Simulation summary

trigonal ordered In$_{0.5}$Ga$_{0.5}$Sb$_{0.5}$As$_{0.5}$ (space group P3m1, no. 156) by PBE+SOC -> N(E) within ~0.2 eV of E$_F$ 0.100 states/eV per atom
trigonal C3 Hf1 Ta2 (space group P-3m1, no. 164) by PBEsol+SOC -> N(E) within ~0.2 eV of E$_F$ 0.272 states/eV per atom
Re₂SSe₃ (space group P3m1, no. 156) by DFT-r2SCAN -> N(E) within ~0.2 eV of E$_F$ 0.706 states/eV per atom
tetragonal C2 Ca1 Hf1 Ni2 (space group P-4m2, no. 115) by DFT (LDA) -> N(E) within ~0.2 eV of E$_F$ 0.468 states/eV per atom, modulus of rigidity (Hill average) 62.90 GPa, VRH-averaged elastic modulus E 165.1 GPa, c$_{11}$ 378.3 GPa, c$_{12}$ 78.69 GPa, c$_{13}$ 60.52 GPa
tetragonal Fe2 Ni1 Ru1 (space group P4/mmm, no. 123), uniaxial strain ∥ [001]: +1% by RPBE -> N(E) within ~0.2 eV of E$_F$ 1.310 states/eV per atom, average Fermi velocity 2.164 10⁵ m/s, spin polarisation of the electronic states near the Fermi level -14.22 %, largest local magnetic moment (spin contribution) 2.351 μ_B
tetragonal C1 N1 Ti1 V1 (space group P4/mmm, no. 123), uniaxial strain ∥ [001]: -2% by DFT (LDA) -> N(E) within ~0.2 eV of E$_F$ 0.500 states/eV per atom, average Fermi velocity 5.184 10⁵ m/s, applied uniaxial stress (σ > 0 for tension) -15.06 GPa
rhombohedral Fe4 Pd1 (space group R-3m, no. 166) by DFT-r2SCAN -> N(E) within ~0.2 eV of E$_F$ 0.629 states/eV per atom, spin polarisation of the electronic states near the Fermi level -60.32 %, largest local magnetic moment (spin contribution) 2.985 μ_B
rhombohedral copper antimony diselenide (CuSbSe$_2$) (space group R-3m, no. 166) by r2SCAN+SOC -> N(E) within ~0.2 eV of E$_F$ 0.180 states/eV per atom, average Fermi velocity 5.358 10⁵ m/s
rock salt yttrium antimonide (space group Fm-3m, no. 225), under 1.5 GPa pressure by DFT-PBEsol -> N(E) within ~0.2 eV of E$_F$ 0.149 states/eV per atom, melting point 2215 K, average Fermi velocity 7.606 10⁵ m/s; vs experimental value: YSb (Fm-3m) at ambient pressure: melting point 2583 K (congruent melting)
orthorhombic Au1 Mn3 Zn2 (space group Cmmm, no. 65), uniaxial strain ∥ [001]: -0.8% by DFT-PBEsol -> N(E) within ~0.2 eV of E$_F$ 0.849 states/eV per atom, spin polarisation of the electronic states near the Fermi level -58.78 %, largest local magnetic moment (spin contribution) 3.188 μ_B, strain energy per atom 0.174 meV/atom, applied uniaxial stress (σ > 0 for tension) -0.553 GPa
orthorhombic Al1 As5 B4 (space group Fmm2, no. 42) by PBE+D3(BJ) -> N(E) within ~0.2 eV of E$_F$ 0.243 states/eV per atom
tetragonal Ga2 La1 Mn1 (space group P4/mmm, no. 123) by DFT-r2SCAN -> N(E) within ~0.2 eV of E$_F$ 0.493 states/eV per atom, average Fermi velocity 4.301 10⁵ m/s, spin polarisation of the electronic states near the Fermi level -22.46 %, largest local magnetic moment (spin contribution) 3.599 μ_B
rhombohedral Ge4 Ni1 Ru1 (space group R-3m, no. 166), +3% biaxial (11-20) strain at constant perpendicular cell length by DFT-PBE -> N(E) within ~0.2 eV of E$_F$ 0.529 states/eV per atom, strain energy per atom 22.00 meV/atom, mean in-plane stress σ$_∥$ (positive = tensile) 6.333 GPa
orthorhombic Ge1 Si2 Sn3 (space group Imm2, no. 44) by RPBE (remark: doubtful) -> N(E) within ~0.2 eV of E$_F$ 0.059 states/eV per atom
cubic Au1 Bi1 In1 (space group F-43m, no. 216) by RPBE -> N(E) within ~0.2 eV of E$_F$ 0.646 states/eV per atom
Hf5CN4 (space group R-3m), -3.6% biaxial strain in the (0001) plane by DFT-PBEsol -> N(E) within ~0.2 eV of E$_F$ 0.264 states/eV per atom, strain energy per atom 50.43 meV/atom, mean in-plane stress σ$_∥$ (positive = tensile) -19.96 GPa